Cd4MgHgSe4Te2 (Pmm2), at 1.5 GPa
functional: optB88-vdW
volume: 30.9 Å3/atom

C$_{12}$H$_{12}$S$_{4}$ (P2$_{1}$/c), at 2 GPa
functional: r2SCAN+D3(BJ)
volume: 9.1 Å3/atom
measured: C12H12S4 (P21/c) at ambient pressure: volume = 10.66 Å³/atom (296 K, diffraction)

BaWP$_{3}$ (C2/m)
functional: PET-OMat-S (machine-learned potential)
volume: 25.8 Å3/atom

URhGa$_{5}$ (P4/mmm), ε_[100] = +0.8%, uniaxial
functional: r²SCAN
volume: 17.7 Å3/atom

OsS2Br12 (C2/m)
functional: rVV10
volume: 31.4 Å3/atom

In$_{2}$Al$_{3}$N$_{3}$P$_{2}$ (R3m), ε_[0001] = -3%, uniaxial
functional: GGA-PBEsol
volume: 15.7 Å3/atom

Co$_{3}$NiAl$_{2}$ (Cm), under biaxial strain of -0.8% in the (100) plane
functional: r²SCAN
volume: 11.7 Å3/atom

Ga$_{4}$Al$_{3}$NAs$_{6}$ (R3m)
functional: GGA-PBEsol
volume: 21.0 Å3/atom

Si$_{9}$C$_{7}$ (R3m), at 0.5 GPa
functional: BEEF-vdW
volume: 11.5 Å3/atom

K$_{2}$CoTe$_{2}$ (Ibam), ferromagnetic
functional: GGA-PBEsol
volume: 32.7 Å3/atom

Pd$_{3}$Cu$_{2}$In$_{2}$ (R-3m), under biaxial strain of -1% in the (0001) plane
functional: GGA-PBEsol
volume: 15.2 Å3/atom

ZrSiO$_{4}$ (Cmmm)
functional: r²SCAN
volume: 10.3 Å3/atom
measured: ZrSiO4 (I41/amd): volume = 10.94 Å³/atom (diffraction)

FeCoAl$_{2}$ (P4/mmm)
functional: SevenNet-l3i5 (machine-learned potential)
volume: 11.8 Å3/atom

Y$_{2}$Co$_{5}$Sb$_{2}$ (P4/mmm)
functional: PET-OMat-S (machine-learned potential)
volume: 17.2 Å3/atom

PtGe$_{2}$ (Pnnm)
functional: r²SCAN
volume: 17.7 Å3/atom
measured: volume = 17.39 Å³/atom (diffraction)

MgTi$_{2}$O$_{4}$ (Cmcm), under biaxial strain of +3% in the (001) plane
functional: GFN1-xTB (tight binding)
volume: 9.2 Å3/atom

CsScS$_{2}$ (P6$_{3}$/mmc)
functional: r²SCAN
volume: 26.0 Å3/atom

SnReMoS$_{6}$ (P3m1)
functional: rev-vdW-DF2
volume: 19.3 Å3/atom

Ti$_{3}$CoS$_{6}$ (R-3)
functional: GFN1-xTB (tight binding)
remark: doubtful: it relaxed to a cell whose proportions differ from the given one's by over 8%
volume: 16.1 Å3/atom

AlTi$_{2}$NbN$_{4}$ (R3m)
functional: SevenNet-0 (machine-learned potential)
volume: 9.8 Å3/atom

Cu2CdGeTe4 (I-42m), +1.2% biaxial strain in the (001) plane
functional: PET-OMAD-S (machine-learned potential)
volume: 28.4 Å3/atom

C$_{10}$H$_{16}$N$_{4}$O$_{4}$ (P2$_{1}$/c), at 3 GPa
functional: HSE06+D3(BJ)
volume: 8.2 Å3/atom
measured: C10H16N4O4 (P21/c) at ambient pressure: volume = 9.21 Å³/atom (150 K, diffraction)

Ga$_{4}$NAs$_{2}$P (R3m)
functional: PET-OMAD-S (machine-learned potential)
volume: 19.0 Å3/atom

tetragonal ZnV$_{2}$O$_{4}$, at 6 GPa
functional: PET-OMat-S (machine-learned potential)
volume: 10.9 Å3/atom
measured: ZnV2O4 (Fd-3m) at ambient pressure: volume = 10.62 Å³/atom (diffraction)